Calculated properties

formula	symmetry	system	functional	result	measured
BeAl2O4 (beryllium aluminate)	Fd-3m	-	r2SCAN meta-GGA	shear modulus 167 GPa; Young's modulus 402 GPa	BeAl2O4 (Pnma): shear modulus = 160 GPa (single crystal, aggregate average of measured single-crystal elastic constants), Young's modulus = 446 GPa
BiCaNi	P4/nmm	-	the learned potential PET-OMATPES, at its own relaxed structure and not DFT's	volume, as a learned potential alone relaxes it 23.54 Å³ per atom; formation energy, as a learned potential alone relaxes it -0.463 eV per atom; energy above rivals, as a learned potential alone relaxes it 139 meV per atom	-
La2TaSbO8	P-1	-	HSE06 hybrid DFT	magnetic moment 0.00 μB per atom	-
AgTeTl	Pnma	-	HSE06 hybrid DFT	calculated band gap 1.09 eV	-
Cs5Au2Bi	Cm	-	DFT (PBE)	formation energy -0.30 eV per atom	-
BaP2SiZn4	P4/mmm	-	r2SCAN meta-GGA	volume 19.6 Å³ per atom	-
AgCs3F4	Pm-3m	-	r2SCAN meta-GGA	magnetic moment 0.00 μB per atom	-
BO4PbSc	Pnma	spin polarisation off	r2SCAN meta-GGA	formation energy -2.70 eV per atom	-
BCu2H3S4	Cm	-	HSEsol	calculated least direct gap 3.15 eV; density 3.38 g/cm³; energy above competing phases 27 meV/atom	-
CrBO3	R-3c	-	HSE06 hybrid DFT	band gap by HSE06 4.24 eV	-
B2CrMn3	Fmm2	-	r2SCAN meta-GGA	shear modulus 190 GPa; Young's modulus 446 GPa	-
F6Li5Na	P-3m1	-	r2SCAN meta-GGA	formation energy -3.11 eV per atom	-
Zn3Al2Sb2Te3	Imm2	-	r2SCAN+rVV10	density 5.10 g/cm³; energy above competing phases 8 meV/atom; cohesive energy 2.97 eV/atom	-
GaHgPt	P4/nmm	-	r2SCAN meta-GGA	volume 19.8 Å³ per atom	-
MnNiRe2Si2	Cmcm	spin polarisation off	r2SCAN meta-GGA	shear modulus 158 GPa; Young's modulus 404 GPa	-
F6HgMgRb2	Fm-3m	-	r2SCAN meta-GGA	magnetic moment 0.00 μB per atom	-
HfFeP	P-62m	double counting: fixed, kelvin: 600	PBEsol+DMFT at 600 K with a fixed double counting	magnetic ions' share of the states at the poorer edge of the gap by DMFT, taken as 0 if there is no gap or a wide band sets it 0.0 %	-
BaFe2O4 (barium monoferrite)	I-4	-	DFT (PBE)	formation energy -1.82 eV per atom	-
Cl2CsF2In	P4/mmm	-	HSE06 hybrid DFT	magnetic moment 0.00 μB per atom	-
BCl5Sc4	C2/m	-	DFT (PBEsol)	magnetic moment 0.00 μB per atom	-
AuGeNaSr	Ama2	-	DFT (PBE)	density 6.09 g/cm³; energy above competing phases 34 meV/atom; cohesive energy 2.86 eV/atom; states at Fermi level 0.05 per eV per atom	-
stannite-type Cu2GeTe4Zn	-	-	r2SCAN+rVV10	magnetic moment 0.00 μB per atom	-
CsF4Tl3	Cm	-	r2SCAN meta-GGA	calculated least direct gap 3.79 eV	-
monoclinic Co2NiSe4	C2/m	double counting: fixed, kelvin: 600	PBEsol+DMFT at 600 K with a fixed double counting, paramagnetic	paramagnet's gap by DMFT 0.0 eV; mass enhancement by DMFT 1.5; electronic heat capacity coefficient γ by DMFT, per formula unit 16.2 mJ/(mol K²); paramagnet's largest lasting local moment along one axis by DMFT 0.3 μB; largest instantaneous local moment along one axis by DMFT 1.37 μB	-
FeLiO5S	P-1	-	r2SCAN meta-GGA	largest atomic moment 3.66 μB; magnetisation 0.00 T; lead of parallel spins over the best other order -225.6 meV per magnetic atom	-
ZrNi3H4	P63mc	-	r2SCAN meta-GGA	density 6.95 g/cm³; cohesive energy 3.86 eV/atom; states at Fermi level 0.158 per eV per atom	-
AlS2Tl	C2/c	-	r2SCAN meta-GGA	calculated band gap 1.87 eV	-
AcBC2N2	P-1	-	r2SCAN meta-GGA	volume 15.3 Å³ per atom	-
BeCO3 (beryllium carbonate)	I-4	start: r²SCAN	G0W0@r2SCAN	least direct gap by G0W0 from r2SCAN 10.22 eV; excess of the least direct gap over the band gap by G0W0 from r2SCAN 0.24 eV	-
CrKO6V	P-1	-	r2SCAN+rVV10	density 2.80 g/cm³; cohesive energy 5.14 eV/atom	-
NaClO4 (sodium perchlorate)	P3121	-	DFT (PBE)	volume 14.7 Å³ per atom	NaClO4 (Cmcm): volume = 13.58 Å³/atom (diffraction)
Li3O8V5	P2	-	r2SCAN+U	largest atomic moment 2.11 μB; magnetisation 0.00 T; lead of parallel spins over the best other order -157 meV per magnetic atom	-